compound, symmetry, system, functional, remark, result, observed
Mg3Y2Co2, "Cmmm, #65", -, HSE, -, formation energy 0.0 eV per atom, -
NbCo2, P63/mmc, "+1.6% biaxial strain in the (0001) plane, other dimensions held", HSE, "doubtful: the cells may be in different spin or electronic states, so their differences needn't come from the stated change", D(E) averaged from about 0.4 eV below to about 0.4 eV above EF 0.519 states/eV per atom; DOS spin polarization near EF -9.67 %; maximum local spin moment 2.132 μ_B, -
LaYbSe2S, "Cmc2_1, #36", "uniaxial [010] strain of +2.25%, laterally clamped", r²SCAN, 4f levels left out, theoretical Eg 1.0 eV, -
Cd2HfTiO6, "R3, #146", -, GGA-PBEsol, -, effective mass of electrons 0.75 m0, -
ZnPd2In, Fm-3m, -, HSE, -, formation energy -0.7 eV per atom, -
RbLuTe2, "P6_3/mmc, #194", -, CAM-B3LYP+SOC, -, average volume per atom 37 Å³ per atom, -
AuPd4, "I4/mmm, #139", -, GGA-PBEsol, -, "elastic tensor component C33 232.5 GPa; elastic tensor component C44 77.35 GPa; Voigt-Reuss-Hill Poisson ratio ν_VRH 0.384; longitudinal acoustic velocity (polycrystalline average) 4.389 km s⁻¹; speed of sound (shear waves, polycrystal) 1.908 km s⁻¹; θD from elastic constants 259.9 K", -
Co5PdAl6, "Cmmm, #65", "uniaxial [010] strain of +1.5%, laterally clamped", GGA-PBEsol, -, D(E) averaged from about 0.4 eV below to about 0.4 eV above EF 0.522 states/eV per atom; DOS spin polarization near EF 17.84 %; maximum local spin moment 0.323 μ_B; E_strained − E_unstrained 2.517 meV atom⁻¹; σ_uniaxial (tensile > 0) 4.713 GPa, -
ordered InAs0.875Sb0.125, "P-4m2, #115", (001) plane strained biaxially by +1.2%, HSE, -, theoretical Eg 0.2 eV, -
TlGaSSe, "P6_3mc, #186", -, r2SCAN+D3(BJ), -, average volume per atom 26 Å³ per atom, -
La2Fe2O3S2, "I4/mmm, #139", -2.4% strain applied along the [110] axis, GGA-PBEsol, -, D(E) averaged from about 0.2 eV below to about 0.2 eV above EF 0.550 states/eV per atom; DOS spin polarization near EF -29.26 %; maximum local spin moment 2.903 μ_B; E_strained − E_unstrained 4.862 meV atom⁻¹; σ_uniaxial (tensile > 0) -3.780 GPa, "unstrained La2Fe2O3S2 (anti-Sr2MnO2Mn2Sb2 type, tetragonal, I4/mmm): ordered moment = 3.3 μB (for Fe, 1.8 K, neutron powder diffraction)"
Rb2Cd2PBi, P4mm, -, GGA-PBEsol, -, frequency of the lowest Γ-point optical mode (negative values denote imaginary frequencies) 43.24 cm-1, -
chalcopyrite CuGaTe2, I-42d, +3% uniaxial strain along [100], GGA-PBEsol, -, average volume per atom 27 Å³ per atom, -
FeCo2Ir2ZnGa2, "Imma, #74", -, HSE, -, D(E) averaged from about 0.4 eV below to about 0.4 eV above EF 0.284 states/eV per atom; DOS spin polarization near EF -12.87 %; maximum local spin moment 3.382 μ_B, -
Na2ZnSiSe4, "I-4, #82", 2 GPa, r²SCAN, -, theoretical Eg 2.9 eV, -
SrBaBi, "I4/mmm, #139", -, mTASK, -, theoretical Eg 0.0 eV, -
BaAg2HfTeS2Se, "P1, #1", -, optB88-vdW, doubtful: it includes the strain energy of another functional's geometry, formation energy -1.1 eV per atom, -
portlandite (CaH2O2), -, -, r2SCAN+rVV10, -, bulk modulus B 43 GPa, "bulk modulus = 32.4 GPa (trigonal portlandite (brucite group), single crystal, Brillouin spectroscopy)"
HfSe3, "P2_1/m, #11", "uniaxial [100] strain of +2%, laterally clamped", HSE06+D3, -, theoretical minimum direct energy gap 1.350 eV; E_strained − E_unstrained 2.725 meV atom⁻¹; σ_uniaxial (tensile > 0) 1.840 GPa, -
6R-TaSe2, -, (0001) plane strained biaxially by +1%, r2SCAN+D3(BJ), -, out-of-plane strain ε⊥ for the (0001) orientation -0.406 %, -
CsGeN, "P4/nmm, #129", -, DD-r2SCANH, -, theoretical minimum direct energy gap 4.954 eV, -
MgTaCo4Ga2, "P4/mmm, #123", "uniaxial [110] strain of +2.25%, laterally clamped", r²SCAN, -, D(E) averaged from about 0.2 eV below to about 0.2 eV above EF 0.504 states/eV per atom; DOS spin polarization near EF 39.88 %; maximum local spin moment 0.583 μ_B; E_strained − E_unstrained 4.681 meV atom⁻¹; σ_uniaxial (tensile > 0) 5.324 GPa, -
CoIrF6, "R-3, #148", -, GGA-PBEsol, -, average volume per atom 12 Å³ per atom, -
LaTaO4, I41/a, at 10 GPa, r²SCAN, -, directionally averaged hole effective mass (harmonic mean) 2.123 m0, -